vdW-DF2 predicts that Mg3GaO [Pm-3m] has an enthalpy of formation of -1.11 eV per atom.
RPA@r²SCAN gives AlW2C2 [Immm, #71] an enthalpy of formation of 0.13 eV per atom.
rMGGAC predicts that BeS [P-3m1, #164] has a calculated lowest direct band-gap energy E_dir of 5.695 eV.
HSE gives Pt2CoAl3 [P4/mmm, #123] an enthalpy of formation of -0.87 eV per atom.
r²SCAN predicts that AgAlTe2 [Pmn2_1, #31] (ε_biax = -0.8% in the (100) plane) has a volume per atom of 30.8 Å³ per atom. In experiments on unstrained AgAlTe2 (I-42d), the volume is 29.31 Å³/atom (diffraction).
r²SCAN predicts that Sc2PbTiO6 [R3, #146] ((0001) biaxial strain, ε∥ = +3.6%, ε⊥ = 0) has a strain-induced change in total energy of 38.78 meV atom⁻¹ and an avg. in-plane stress (+ = tension) of 12.83 GPa.
PBEsol+DMFT predicts that TaNbCN [P6_3mc, #186] has a maximum long-time d-shell magnetic moment in the paramagnetic phase of 0.069 Bohr magnetons, a largest instantaneous d-shell moment m_inst of 1.643 Bohr magnetons and a quasiparticle mass renormalization of 1.046.
GGA-PBEsol predicts that InSn2Te3 [P-3m1] (remark: doubtful) has a ρph(300 K) in the ab plane of 56.65 μΩ cm, a c-axis ρe-ph at 300 K of 45.03 μΩ cm, a λep of 0.684 and an electron mean free path λ (300 K) of 4.723 nm.
SevenNet-0 (machine-learned potential) gives TiPtS3Se [P3m1, #156] (remark: doubtful: it includes the strain energy of another functional's geometry) an enthalpy of formation of -0.71 eV per atom.
r²SCAN predicts that CaPd2AsP3 [Imm2, #44] (ε_biax = +1.2% in the (001) plane) has a volume per atom of 20.2 Å³ per atom.
GGA-PBEsol gives CuHg2GaTe3S [Cm, #8] ((001) biaxial strain, ε∥ = +3.6%, ε⊥ = 0) a strain-induced change in total energy of 22.72 meV atom⁻¹ and an avg. in-plane stress (+ = tension) of 3.315 GPa.
GGA-PBEsol predicts that Ti3CoRh2 [P4/mmm, #123] (remark: doubtful) has a magnetic moment of 0.08 Bohr magnetons per atom.
PET-OMat-S (machine-learned potential) predicts that ordered Mg0.25Hg0.75Te [P3m1, #156] has a lowest q = 0 optical phonon frequency ν_opt (minus sign if imaginary) of 18.42 cm⁻¹.
GGA-PBEsol gives Co2Sn3Pb [Fmm2, #42] a lowest q = 0 optical phonon frequency ν_opt (minus sign if imaginary) of 91.49 cm⁻¹.
HSE gives NiCu3 [Pm-3m, #221] a volume per atom of 11.5 Å³ per atom.
r²SCAN gives Rb4I3BrF4 [Amm2] (+1% uniaxial strain along [001]) a calculated band-gap energy of 1.81 eV.
HSE predicts that YCrO3 [R-3c, #167] (remark: not the ground state) has a magnetic moment of 0.60 Bohr magnetons per atom.
PET-OMat-S (machine-learned potential) predicts that CrTiSi3C5 [P3m1, #156] has a volume per atom of 11.2 Å³ per atom.
evGW@r²SCAN gives Ba3Sc2Cu2O5S2 [I4/mmm, #139] (uniaxially strained by -2.25% along [001]) a calculated lowest direct band-gap energy E_dir of 3.175 eV. Experiment gives unstrained Ba3Sc2Cu2O5S2 (I4/mmm) a band gap of 3.24 eV (powder, diffuse reflectance).
PET-OMat-S (machine-learned potential) predicts that ordered Mg0.2Zn0.8S0.8Se0.2 [Imm2, #44] has an enthalpy of formation of -0.91 eV per atom.
GGA-PBEsol gives MoRu2Ni [P4/mmm, #123] a N(E) within ~0.2 eV of EF of 0.682 states/eV per atom, a ⟨vF⟩ of 4.512 10⁵ m/s, a GH of 158.7 GPa, a Hill Young's modulus EH of 405.6 GPa, an elastic constant C11 of 470.2 GPa and an elastic constant C12 of 194.0 GPa.
r²SCAN gives NiCu2 [I4/mmm, #139] (uniaxially strained by -1.6% along [110]) a lattice constant a of 2.486 Å, a cell length c of 10.69 Å, a ρ_calc of 9.341 g/cc, an avg. NN distance rNN of 2.473 Å, a shortest Cu–neighbor distance in the first coordination shell of 2.473 Å and a longest Cu bond length in the first coordination shell of 2.549 Å.
r²SCAN gives YInAl2N4 [I-4, #82] (ε_biax = +4.5% in the (001) plane) a strain-induced change in total energy of 14.98 meV atom⁻¹ and an avg. in-plane stress (+ = tension) of 3.493 GPa.
GGA-PBEsol gives CsAgI2 [P4/nmm, #129] a volume per atom of 40.5 Å³ per atom.